Compound & Space group & Case & Theory & Result & experimental value \\
\hline
cubic GeTe & Fm-3m & - & r²SCAN+D4 & average volume per atom 26.1 Å³/atom & volume 27.27 Å³/atom (diffraction) \\
AuSnSb7 & P3m1 & - & r²SCAN & formation energy 0.01 eV per atom & - \\
Ni4Ga5 & C2/m & - & r²SCAN & average volume per atom 12.8 Å³/atom & - \\
Ga₂Zn₂Te₅ & Imm2 & temperature: 300, grain: 50 & r²SCAN & proportion of κ_lat remaining with grain-boundary scattering in 50 nm grains at room temperature (r²SCAN meta-GGA) 51 % & - \\
NiTa₂H & I4/mcm & element: H & PBEsol, harmonic & PBEsol frequency of the lowest zone-center optical mode (imaginary given as negative) 78 cm^-1; ω_max(Γ) (PBEsol, no NAC) 1337 cm^-1; min ωph(q) over cell-doubling q (PBEsol, < 0 if imaginary) 48 cm^-1; most negative phonon frequency (PBEsol, 0 if no imaginary modes) 0 cm^-1; highest phonon frequency calculated with PBEsol 1337 cm^-1; centroid of the PBEsol phonon density of states 437 cm^-1 & - \\
AcSI & P4/nmm & - & vdW-DF-cx & calculated bandgap energy 2.62 eV & - \\
KRbCl₂F₂ & I4mm & - & r²SCAN+rVV10 & K0 26 GPa & - \\
In₃AsSe₃ & P6₃mc & - & r²SCAN+rVV10 & theoretical density 5.39 g cm⁻³; energy relative to competing phases 18 meV per atom; crystal binding energy relative to isolated atoms 3.30 eV per atom & - \\